First-principles data

formula, symmetry, system, theory, remark, electron affinity (EA) [eV], lab value
α-SnO, P4/nmm, "sheet, 1 layer", revPBE+D3(BJ), -, 2.19, "SnO (P4/nmm): electron affinity 3.8 eV (printed film about 4 nm thick, UPS)"
low cristobalite (silica), -, "(100) face, 5.0-Å-thick slab", PBE0@PBE, -, 1.80, SiO2 (phase not stated): electron affinity 0.9 eV
tungstenite (tungsten disulfide), "P6₃/mmc, #194", "free-standing 2D crystal, N = 4 layers", LDA, -, 4.29, "WS2 (R3m): electron affinity 3.62 eV (film, 1 layer, inverse photoemission with UPS)"
theta-alumina(100) surface, -, 22.9-Å-thick slab, PBE, -, 2.47, Al2O3 (amorphous): electron affinity 3 eV
ordered Mg₀.₈Zn₀.₂O(100) surface, "C2/m, #12", 12.9-Å-thick slab, PBEsol, -, 4.06, -
NiAs-type magnesium telluride(10-10) surface, -, 14.5-Å-thick slab, PBEsol, -, 4.39, -
titanium orthosilicate(001) surface, "P2/c, #13", 6.7-Å-thick slab, PBEsol, -, 4.28, -
bismuth arsenide(11-20) surface, "R3m, #160", 8.4-Å-thick slab, PBEsol, -, 4.42, -
LaSO(110) surface, "Cmce, #64", 8.0-Å-thick slab, revTPSS, -, 1.45, -
cadmium indium selenide(101) surface, "I-42m, #121", 5.2-Å-thick slab, HSE06@PBE, -, 4.59, -
InGa2AsSb2, P3m1, "(11-20) surface, 8.8 Å film", BLYP, -, 3.59, -
3R-MoS2, R3m, "sheet, 1 layer", r2SCAN, -, 4.26, MoS2 (P63/mmc): electron affinity 4 eV
Sn2ZnO3, C2/m, "(100) surface, 13.3 Å film", LDA, -, 3.29, -
InGa₅Te₆, "Cm, #8", "free-standing 2D crystal, N = 2 layers", rev-vdW-DF2, -, 4.03, -
BiSb₃Se₆, -, free-standing 2D crystal, PBEsol+D3(BJ), -, 5.14, -
CaHfO₂F₂(11-20) surface, "R3m, #160", 5.6-Å-thick slab, HSE06@PBE, -, 2.38, -
GeSiO4, P-421m, "(100) surface, 8.6 Å film", SCAN, -, 5.30, -
BiSbSeTe₂, -, free-standing 2D crystal, SCAN, doubtful, 4.96, -
Cd2Sn3O8, C2/m, "(110) surface, 10.9 Å film", r2SCAN, -, 5.45, -
ordered Mg₀.₂Zn₀.₈S₀.₈Se₀.₂(11-20) surface, "R3m, #160", 7.7-Å-thick slab, r2SCAN, -, 3.25, -
ordered In₀.₅Sc₀.₅N(010) surface, "Cm, #8", 8.9-Å-thick slab, rev-vdW-DF2, -, 3.50, -
ordered W₀.₅Mo₀.₅Te₂, "Pmma, #51", "free-standing 2D crystal, N = 2 layers", rev-vdW-DF2, -, 3.98, -
ordered Hf₀.₅Ti₀.₅O₂(100) surface, "C2/m, #12", 10.0-Å-thick slab, WC, -, 3.82, -
In2SeS, P3m1, "sheet, 1 layer", PBE+D3(BJ), doubtful, 4.56, -
GeSi2C2Sn, Cm, "(010) surface, 3.4 Å film", PBEsol, -, 3.75, -
lead selenide, "Cmcm, #63", "free-standing 2D crystal, 1-layer slab", rev-vdW-DF2, -, 3.37, PbSe (Fm-3m): electron affinity 4.2 eV
β-InGaO₃(001) surface, -, 11.8-Å-thick slab, PBE+D3(BJ), -, 5.96, -
MgHfN2, I-42d, "(110) surface, 3.4 Å film", PBE, -, 2.71, -
ZnH₂O₂, -, "Va_O× center in a sheet, 35-atom supercell", HSE06@PBE, doubtful, 1.11, -
rutile HfO2, P42/mnm, "(001) surface, 8.0 Å film", PBEsol, -, 1.92, HfO2 (phase not stated): electron affinity 2.7 eV
Sr₂CN₂Cl₂(010) surface, "C2/m, #12", 8.5-Å-thick slab, HSE06@PBE, -, 1.35, -
ordered GeSe₀.₅Te₀.₅(010) surface, "Cm, #8", 4.0-Å-thick slab, HSE06, -, 3.86, -